crystal & space group & case & functional & remark & result & experimental value \\
\hline
MgBe$_{2}$P$_{2}$ & P$\bar{3}$m1, #164 & - & DFT-HSE06 & - & theoretical smallest direct gap 3.519 eV & - \\
SbNO & Cc, #9 & (001) in-plane biaxial strain of -0.5% & DFT-HSE06 & - & theoretical smallest direct gap 3.146 eV; energy relative to the unstrained cell 0.124 meV/atom; mean in-plane stress, positive in tension -0.178 GPa & - \\
LiAg$_{2}$SbS$_{4}$ & I$\bar{4}$, #82 & +1% strain along the [110] axis, no transverse cell relaxation & DD-r²SCANH & - & theoretical smallest direct gap 2.307 eV & - \\
LaY$_{3}$O$_{6}$ & R3, #146 & - & DSH & - & theoretical smallest direct gap 7.238 eV & - \\
Zn$_{2}$Hg$_{2}$SeS$_{3}$ & P1, #1 & - & DFT-PBEsol & - & theoretical smallest direct gap 0.721 eV & - \\
Cu$_{2}$ZnI$_{4}$ & I$\bar{4}$2m, #121 & +2% strain along the [100] axis, no transverse cell relaxation & GW (G₀W₀@r²SCAN) & - & theoretical smallest direct gap 2.849 eV & Cu2ZnI4 (I-42m): band gap = 3.1 eV (film, optical absorption) \\
CsPbBr$_{3}$ (cesium lead tribromide) & Cmcm, #63 & +3.6% biaxial strain in (010), no Poisson relaxation & HISS+SOC & - & theoretical smallest direct gap 3.137 eV & - \\
ScCuSnS$_{3}$ & P2$_{1}$/m, #11 & - & DFT-HSE06 & - & theoretical smallest direct gap 2.133 eV; hole mass (harmonic mean over directions) 0.541 m_e & - \\
MgCdSi$_{2}$As$_{4}$ & I$\bar{4}$, #82 & - & TASK & - & theoretical smallest direct gap 2.190 eV & - \\
ordered ZnS$_{0.5}$Te$_{0.5}$ & P$\bar{4}$m2, #115 & - & DFT-PBEsol & - & theoretical smallest direct gap 0.896 eV & - \\
K$_{4}$GaI$_{5}$ & I4, #79 & - & DFT-HSE06 & - & theoretical smallest direct gap 3.888 eV; hole mass (harmonic mean over directions) 1.133 m_e & - \\
ordered Hf$_{0.2}$Ti$_{0.8}$S$_{2}$ & C2/m, #12 & (001) in-plane biaxial strain of +0.8% & DFT-HSE06 & - & theoretical smallest direct gap 0.981 eV & - \\
ordered WS$_{1.5}$Te$_{0.5}$ & P3m1, #156 & under uniaxial strain of -2% in the [11$\bar{2}$0] direction & HSE06+D3(BJ) & - & theoretical smallest direct gap 1.515 eV & - \\
AgCuZnTiSe$_{4}$ & I$\bar{4}$, #82 & - & DFT-HSE06 & - & theoretical smallest direct gap 2.143 eV; hole mass (harmonic mean over directions) 0.924 m_e & - \\
NOF (nitrosyl fluoride) & P2$_{1}$2$_{1}$2$_{1}$, #19 & 3 GPa & DFT (LDA) & doubtful: the cells may differ in a second way, such as a distortion that only some of them made, so their differences needn't come from the stated change & theoretical smallest direct gap 2.612 eV & - \\
Sc2WN4 & Fddd & - & GW (G₀W₀@HSE06) & - & theoretical smallest direct gap 1.871 eV & - \\